DFT results

MgTe (Fm-3m) by HSE06 → cell volume per atom 26.1 Å^3/atom [observed: MgTe (P63mc): volume = 32.42 Å³/atom (diffraction)]
BSe (R-3m) by HSE06 → calculated E_gap 2.65 eV
W₄ReSi₁₀ (I4/m) by MS2 → mass density 10.04 g cm⁻³, density of states at the Fermi level 0.25 per eV per atom
BaCu₂SnS₄ (C222₁) by r2SCAN → calculated minimum vertical gap between the valence and conduction bands 1.39 eV [observed: BaCu2SnS4 (trigonal, P31): band gap = 1.96 eV]
ZrSn₃O₈ (Pmmm), pH: 7 by a Pourbaix diagram (r2SCAN, with tabulated energies of ions and oxides) → Pourbaix decomposition energy at pH 7 and 1.23 V 0.02 eV/atom, dissolved plus gaseous atom fraction on an O- and H-free basis (pH = 7, E = 1.23 V) 0.00 %, V(O-containing solid products)/V(parent) at pH 7, E = 1.23 V 1.0
BaEuO₂ (R-3m), (10-17) face by r2SCAN → γ_surf 0.58 J m-2
NiAgAl (P4mm) by r2SCAN → cell volume per atom 13.6 Å^3/atom
NbO(AsO₄) (P2₁/c) by r2SCAN → ΔE_f -2.11 eV/atom